Ag2In4Ni2Bi3Sb in C2; MACE-MPA-0 (machine-learned potential) (remark: doubtful: the cells may differ in a second way, such as a distortion that only some of them made, so their differences needn't come from the stated change); highest Γ-point phonon frequency of the simulation cell: 142.2 1/cm
cubic ScZrRhCu in F$\bar{4}$3m, No. 216, at 3 GPa; LDA; volume: 16.0 Å^3/atom
rhombohedral Ga$_{7}$P$_{4}$Sb$_{3}$ in R3m, No. 160; r²SCAN+D3(BJ)-ATM+SOC (remark: doubtful: it includes the strain energy of another functional's geometry); formation enthalpy: -0.30 eV atom⁻¹
orthorhombic La$_{2}$S$_{2}$Se in Immm, No. 71; r2SCAN; formation enthalpy: -2.42 eV atom⁻¹
tetragonal Zn$_{2}$MgAl$_{2}$ in I4/mmm, No. 139; r2SCAN; DOS near E$_{F}$ (about ±0.2 eV): 0.248 states/eV per atom; intraband plasma frequency ω$_{p}$ (isotropic average): 7.119 eV; intraband plasma frequency ω$_{p}$ (E ∥ ab): 8.176 eV; c-axis unscreened plasma energy: 4.283 eV; ⟨ρλ⟩ (orientational average): 12.36 10⁻¹⁶ Ω m²; ρλ perpendicular to the c-axis: 9.482 10⁻¹⁶ Ω m²
In2GaAs2Sb in P-3m1, +2.25% shear strain between [0001] and [1-100]; r²SCAN+SOC; calculated band-gap energy: 0.00 eV
trigonal Hg$_{3}$Mg$_{3}$Se$_{5}$Te in P3m1, No. 156; TASK; harmonic mean of the directional hole effective masses: 0.338 m0
CsIrO2 in P-3m1; optB86b-vdW; volume: 15.6 Å^3/atom
tetragonal ZnInGa in P4/nmm, No. 129; HSE06; B$_{0}$: 51 GPa
tetragonal YCdCu in I4mm, No. 107; PET-OMAD-S (machine-learned potential); wavenumber of the lowest-lying optical phonon at the Brillouin zone centre (negative if imaginary): 116.0 1/cm
SrCd2Si2 in I4/mmm; PBEsol; calculated band-gap energy: 0.00 eV
tetragonal ordered Ga$_{0.5}$Al$_{0.5}$N in P4/nmm, No. 129, (001) in-plane biaxial strain of -0.8%; sX-LDA; calculated band-gap energy: 3.06 eV
tetragonal TiGeO$_{4}$ in I$\bar{4}$m2, No. 119, (001) in-plane biaxial strain of +2%; HSE06; calculated band-gap energy: 3.94 eV
hexagonal Sr$_{2}$NiCuSb$_{2}$ in P$\bar{6}$m2, No. 187, (0001) in-plane biaxial strain of +1.2%; MACE-MPA-0 (machine-learned potential) (remark: without LO-TO splitting); highest phonon wavenumber at q = 0 (without LO–TO splitting): 163 1/cm
trigonal LiHf$_{2}$N$_{3}$ in P$\bar{3}$m1, No. 164; RPA@r²SCAN; formation enthalpy: -1.62 eV atom⁻¹
rhombohedral SrAgZnGa in R3m, No. 160; PET-OMat-S (machine-learned potential); C$_{44}$: 11.13 GPa; Voigt-Reuss-Hill Poisson ratio ν$_{VRH}$: 0.304; longitudinal sound velocity v$_{l}$ (polycrystalline): 3.360 km/s; transverse acoustic velocity v$_{T}$ in polycrystalline form: 1.782 km/s; Debye temperature Θ$_{D}$ from the average sound velocity: 204.1 K
Nb4Cu in Fmmm; PBEsol; DOS near E$_{F}$ (about ±0.2 eV): 0.884 states/eV per atom; isotropic shear modulus μ (Hill approximation): 55.35 GPa; modulus of elasticity (Hill average): 150.6 GPa; Voigt-Reuss-Hill Poisson ratio ν$_{VRH}$: 0.360; longitudinal sound velocity v$_{l}$ (polycrystalline): 5.354 km/s; transverse acoustic velocity v$_{T}$ in polycrystalline form: 2.505 km/s
wurtzite GaP in P6$_{3}$mc, No. 186, at 1.5 GPa; PBEsol (remark: without LO-TO splitting); highest phonon wavenumber at q = 0 (without LO–TO splitting): 375 1/cm; vs measured: GaP (zinc blende, F-43m) at ambient pressure: highest zone-centre phonon 367.3 cm⁻¹ (300 K, Raman scattering)
NaAlTe2 in P-4m2; PBEsol; formation enthalpy: -0.57 eV atom⁻¹
tetragonal KCuO in I4/mmm, No. 139; PBEsol (remark: without LO-TO splitting); highest phonon wavenumber at q = 0 (without LO–TO splitting): 606 1/cm
tetragonal AuAlSe$_{2}$ in P4$_{2}$/m, No. 84; mBJ; electron band mass: 0.73 m0
orthorhombic Ge$_{2}$Sn$_{4}$SiC in Amm2, No. 38, uniaxial strain ∥ [100]: +1.6%, transverse dimensions constant; r2SCAN; average nearest-neighbor distance: 2.344 Å; shortest Ge nearest-neighbour distance: 2.073 Å; longest Ge bond length in the first coordination shell: 2.073 Å
orthorhombic tridymite (SiO$_{2}$) in C222$_{1}$, No. 20, -3% uniaxial deformation along [001]; r2SCAN; volume: 14.4 Å^3/atom; vs measured: unstrained SiO2 (C2221): volume 15.08 Å³/atom (diffraction)
monoclinic Hf$_{2}$AlSiGe in Cm, No. 8; RPA@r²SCAN; enthalpy of mixing ΔH$_{mix}$ from the Immm end members Hf$_{2}$AlSi$_{2}$ and Hf$_{2}$AlGe$_{2}$: 3.129 meV/atom